DFT results

Fe4Ir (space group I4/m), (100) plane strained biaxially by +1.2% / PET-OMat-S (machine-learned potential) / cell volume per atom 13 A^3/atom
cinnabar (mercury sulfide) / PET-OMAD-S+D3(BJ) (machine-learned potential) / cell volume per atom 22 A^3/atom [experiment: volume 23.55 Å³/atom (diffraction)]
MgAg2TeSe4 (space group Imma), Imma-type order, 62% pairs of dissimilar atoms / PET-OMAD-S (machine-learned potential) / cell volume per atom 22 A^3/atom
V12Cu3Ni (space group I4/mmm) / r2SCAN / cell volume per atom 13 A^3/atom
Cs2Ca2AsSb (space group P4mm) / PBEsol / cell volume per atom 39 A^3/atom
LaAu3Al2 (space group P6/mmm) / HSE06 / cell volume per atom 20 A^3/atom
Ba3MgTa2O9 (space group P-3m1) / PET-OMAD-S (machine-learned potential) / cell volume per atom 14 A^3/atom [experiment: volume 13.65 Å³/atom (diffraction)]
CH8AsN3O4 (space group P21/c), P = 8 GPa / HSE06+D3 / cell volume per atom 7 A^3/atom [experiment: CH8AsN3O4 (P21/c) at ambient pressure: volume 9.58 Å³/atom (295 K, diffraction)]
Mo4CrMn3 (space group P4/mmm) / r2SCAN (remark: doubtful) / cell volume per atom 14 A^3/atom
In6MoO12 (space group R-3) / r2SCAN / cell volume per atom 12 A^3/atom
Pb2Sn2HgS5 (space group Cm) / PET-OMat-S (machine-learned potential) / cell volume per atom 27 A^3/atom
HfPtS4 (space group P1), P = 1.5 GPa / r2SCAN+D3(BJ) / cell volume per atom 20 A^3/atom
C15b MgYNi4, -2% uniaxial deformation along [110] / PBEsol / cell volume per atom 14 A^3/atom
Co3Rh5 (space group P4/mmm) / PET-OMat-S (machine-learned potential) / cell volume per atom 13 A^3/atom
CoGa2 (space group P4/mmm) / optB88-vdW / cell volume per atom 15 A^3/atom
B11 TiAu (space group P4/nmm) / CHGNet 0.3.0 (machine-learned potential) (remark: doubtful: it relaxed to a cell whose proportions differ from the given one's by over 8%) / cell volume per atom 17 A^3/atom [experiment: TiAu (Pm-3m): volume 17.23 Å³/atom (diffraction)]
Co4AgNi (space group P-6m2) / HSEsol / cell volume per atom 13 A^3/atom
Nb6MgPd3 (space group Amm2) / PBEsol / cell volume per atom 17 A^3/atom
VNi2Te6 (space group C2/m) / rVV10 / cell volume per atom 26 A^3/atom
laitakarite (Bi4Se3), (10-10) plane strained biaxially by -1% / rVV10 / cell volume per atom 32 A^3/atom [experiment: unstrained Bi4Se3 (R-3m): volume 30.08 Å³/atom (diffraction)]
LaAgTiO4 (space group P4/nmm), P = 12 GPa / HSE06 / cell volume per atom 12 A^3/atom [experiment: LaAgTiO4 (P4/nmm) at ambient pressure: volume 13.31 Å³/atom (diffraction)]
SnSi5C6 (space group R3), -3% uniaxial deformation along [0001] / r2SCAN / cell volume per atom 11 A^3/atom
Mo3Se4Te2 (space group P3m1) / rev-vdW-DF2 / cell volume per atom 23 A^3/atom
HfMoSe4 (space group P-3m1) / optB88-vdW / cell volume per atom 24 A^3/atom